DFT results

| formula | space group | method | remark | result | experimental value |
|---|---|---|---|---|---|
| Na$_6$Sn$_2$Se$_7$ | C2/c | HSE06 hybrid DFT | - | computed direct band gap 2.41 eV; computed band gap with SOC 2.35 eV | - |
| AgScP$_2$Se$_6$ | P-31c | HSE06 hybrid DFT | - | computed direct band gap 2.49 eV | - |
| Zr3SnO8 | P-43m | HSE06 hybrid DFT | - | computed direct band gap 5.81 eV; computed band gap with SOC 5.77 eV | - |
| chalcopyrite AgAlS$_2$ | - | HSE06 hybrid DFT | - | computed direct band gap 3.21 eV; computed band gap with SOC 3.20 eV | band gap = 3.13 eV (single crystal, room-temperature gap) |
| MgZnSn2As4 | I-4 | HSE06 hybrid DFT | - | computed direct band gap 0.98 eV | - |
| CuFe2V3O12 | P-1 | r2SCAN+U | - | computed direct band gap 0.88 eV | - |
| K$_2$Ag$_2$GeSe$_4$ | Fddd | HSE06 hybrid DFT | - | computed direct band gap 2.09 eV; computed band gap with SOC 2.02 eV | K2Ag2GeSe4 (orthorhombic): band gap = 2.0 eV |
| CsSm$_5$Te$_8$ | C2/m | HSE06 hybrid DFT | 4f levels left out | computed direct band gap 1.67 eV; computed band gap with SOC 1.26 eV | - |
| molybdite (MoO$_3$) | - | HSE06 hybrid DFT | - | computed direct band gap 4.24 eV; computed band gap with SOC 3.28 eV | band gap = 2.8 eV (powder, diffuse reflectance); MoO3 (orthorhombic alpha-MoO3, Pnma): smallest direct gap = 3.2 eV (nanostructure, diffuse reflectance spectroscopy) |
| Tl$_2$Ca$_3$Br$_8$ | C2/m | HSE06 hybrid DFT | - | computed direct band gap 5.03 eV | - |
| InSbTe | Pnma | HSE06 hybrid DFT | - | computed direct band gap 1.02 eV; computed band gap with SOC 0.89 eV | - |
| BiMn$_2$O$_5$ | Pbam | HSE06 hybrid DFT | - | computed direct band gap 2.83 eV; computed band gap with SOC 2.74 eV | band gap = 1.2 eV (approximate value) |
| Rb$_2$Ca$_6$Si$_4$O$_{15}$ | P2/c | HSE06 hybrid DFT | - | computed direct band gap 6.67 eV | - |
| Mg$_3$Sc$_4$O$_9$ | R3 | HSE06 hybrid DFT | - | computed direct band gap 6.03 eV | - |
| SrPb3O4 | P-62c | r2SCAN meta-GGA | - | computed direct band gap 2.52 eV | - |
| BiSbTe$_3$ | R3m | vdW-DF-cx | - | computed direct band gap 0.08 eV | - |
| LaBiO$_4$ | P2$_1$/c | HSE06 hybrid DFT | - | computed direct band gap 3.08 eV | - |
| SnTe | Pnma | HSE06 hybrid DFT | - | computed direct band gap 0.93 eV | SnTe (rock-salt, Fm-3m): band gap = 0.3 eV (0 K, direct) |
| Cs$_2$SCl$_6$ | Fm-3m | HSE06 hybrid DFT | - | computed direct band gap 3.14 eV | - |
| ordered CuGa$_{0.5}$Al$_{0.5}$SeS | C2 | HSE06 hybrid DFT | - | computed direct band gap 2.18 eV; computed band gap with SOC 2.16 eV | - |
| LiGe$_3$AsTe$_5$ | R3m | HSE06+D3 | - | computed direct band gap 0.72 eV; computed band gap with SOC 0.34 eV; crystal density 6.33 g/cm^3; energy above the lowest-energy combination of other phases 21 meV per atom | - |
| beta′-Mg$_9$Si$_5$ | - | HSE06 hybrid DFT | - | computed direct band gap 0.45 eV | - |
| La3Al5O12 | Ia-3d | HSE06 hybrid DFT | - | computed direct band gap 5.24 eV; crystal density 5.21 g/cm^3; energy above the lowest-energy combination of other phases 55 meV per atom | - |
| K$_6$OTe$_2$ | P-3m1 | HSE06 hybrid DFT | - | computed direct band gap 2.65 eV | - |
| wurtzite-stannite Cu$_2$CdSnSe$_4$ | - | HSE06 hybrid DFT | - | computed direct band gap 0.66 eV; computed band gap with SOC 0.59 eV | Cu2CdSnSe4 (tetragonal, I-42m): band gap = 0.96 eV |
| CrTi$_2$O$_5$ | P-1 | r2SCAN+U+rVV10 | - | computed direct band gap 0.81 eV | - |
| tetragonal Sr$_2$NiMoO$_6$ | - | r2SCAN+U | - | computed direct band gap 2.58 eV; computed band gap with SOC 2.58 eV | Sr2NiMoO6 (I4/m): band gap = 2.1 eV (nanostructure, optical absorption) |
| K$_2$BeGeTe$_4$ | I-42m | HSE06 hybrid DFT | - | computed direct band gap 1.37 eV; computed band gap with SOC 0.94 eV | - |
| Cu2HgSnSe3S | Cm | HSE06 hybrid DFT | - | computed direct band gap 0.47 eV; crystal density 6.17 g/cm^3; energy above the lowest-energy combination of other phases 3 meV per atom | - |
| FeGeSbO$_6$ | P-31c | HSE06 hybrid DFT | - | computed direct band gap 3.55 eV; crystal density 6.13 g/cm^3; energy above the lowest-energy combination of other phases 74 meV per atom | - |
| AgBiPtS$_2$ | Cmc2$_1$ | HSE06 hybrid DFT | - | computed direct band gap 0.76 eV; computed band gap with SOC 0.16 eV | - |
| Al2VO5 | Cmcm | HSE06 hybrid DFT | - | computed direct band gap 2.27 eV; crystal density 3.85 g/cm^3; energy above the lowest-energy combination of other phases 27 meV per atom | - |